Computed values

orthorhombic In2GaSb3 [#44] | PET-OMat-S (machine-learned potential) | volume: 34 Å³/atom
Si3Sn [P-4m2], +1.6% biaxial strain in the (001) plane | MACE-MPA-0 (machine-learned potential) | volume: 24 Å³/atom
monoclinic Sc4GeO8 [#12] | MACE-MPA-0 (machine-learned potential) | volume: 12 Å³/atom
trigonal MgCdZn2O4 [#156], P3m1 ordering, 40% unlike pairs | SevenNet-0 (machine-learned potential) | volume: 13 Å³/atom
tetragonal KScAlTaO6 [#99] | PBE | volume: 12 Å³/atom
c-titanium(IV) sulfide, +0.75% isotropic strain within the (001) plane | GFN1-xTB (tight binding) | volume: 19 Å³/atom [measured: unstrained TiS2 (C2/m): volume = 39.12 Å³/atom (diffraction)]
monoclinic Sb4SeTe5 [#8], external pressure of 4 GPa | PBEsol+D3 | volume: 28 Å³/atom
cubic TaWCo4 [#216], spin polarisation off | PBE | volume: 12 Å³/atom
rhombohedral Mg2TiGeO6 [#146], external pressure of 20 GPa | PET-OMat-S (machine-learned potential) | volume: 9 Å³/atom
hexagonal tungsten mononitride [#186] | PBE | volume: 10 Å³/atom [measured: WN (P-6m2): volume = 10.23 Å³/atom (diffraction)]
B2 ruthenium aluminide [#221] | PBE | volume: 14 Å³/atom [measured: volume = 13.39 Å³/atom (diffraction)]
Ba2FeVO6 [Pmm2], -3% biaxial strain in the (100) plane | PBEsol | volume: 12 Å³/atom
TaNb3Sb4 [Pmm2], at 1.5 GPa | PET-OMAD-S (machine-learned potential) | volume: 21 Å³/atom
tetragonal MgCu2TiTe4 [#82] | PBE | volume: 29 Å³/atom
GaAl2AsSb2 [P3m1], +1% biaxial strain in the (11-20) plane | PBE | volume: 28 Å³/atom
cubic rhenium trioxide [#221], +1% uniaxial strain parallel to [001] | PBEsol | volume: 13 Å³/atom [measured: unstrained ReO3 (Pm-3m): volume = 13.02 Å³/atom (diffraction)]
trigonal Ga5AlAs6 [#157] | GFN1-xTB (tight binding) | volume: 24 Å³/atom
hexagonal IrCu [#187] | PBEsol | volume: 13 Å³/atom
rhombohedral Si2CGe [#160] | PBEsol | volume: 15 Å³/atom
Sc2In [P63/mmc], +0.5% biaxial strain in the (11-20) plane | MACE-MPA-0 (machine-learned potential) | volume: 23 Å³/atom
monoclinic thorium titanate [#15], +0.5% uniaxial strain parallel to [010] | r²SCAN | volume: 12 Å³/atom [measured: unstrained ThTi2O6 (C2/c): volume = 12.11 Å³/atom (diffraction)]
HP3-silicon disulfide, +0.75% isotropic strain within the (001) plane | PET-OMat-S (machine-learned potential) | volume: 23 Å³/atom [measured: unstrained SiS2 (I-42d): volume = 21.34 Å³/atom (diffraction)]
rock salt cadmium sulphide [#225], initial space group Pmmn | PBE+D4 | volume: 20 Å³/atom [measured: CdS (F-43m): volume = 24.81 Å³/atom (diffraction)]
wurtzite aluminum arsenide | LAK | volume: 24 Å³/atom [measured: AlAs (F-43m): volume = 22.67 Å³/atom (diffraction)]
orthorhombic CrWMo2O12 [#44] | PET-MAD-S 1.6 (machine-learned potential) (remark: doubtful: it relaxed to a cell whose proportions differ from the given one's by over 8%) | volume: 14 Å³/atom
orthorhombic InCuO [#67] | SevenNet-0 (machine-learned potential) | volume: 18 Å³/atom
trigonal magnesium silicon phosphide [#156] | PBE | volume: 22 Å³/atom [measured: MgSiP2 (I-42d): volume = 20.65 Å³/atom (diffraction)]
Mg2SnSiO6 [R3], +3.6% uniaxial strain along [0001] | r²SCAN | volume: 10 Å³/atom
2H-gallium antimonide, +1% isotropic strain within the (10-10) plane | PET-OMat-S (machine-learned potential) | volume: 30 Å³/atom
NbRu [P4/mmm] | PBE | volume: 16 Å³/atom [measured: volume = 15.21 Å³/atom (diffraction)]
tetragonal rutile vanadium dioxide | PET-OMAD-S (machine-learned potential) | volume: 10 Å³/atom [measured: volume = 9.77 Å³/atom (diffraction)]
Sn5SSe5Te4 [P3m1] | PBE+D3(BJ) | volume: 27 Å³/atom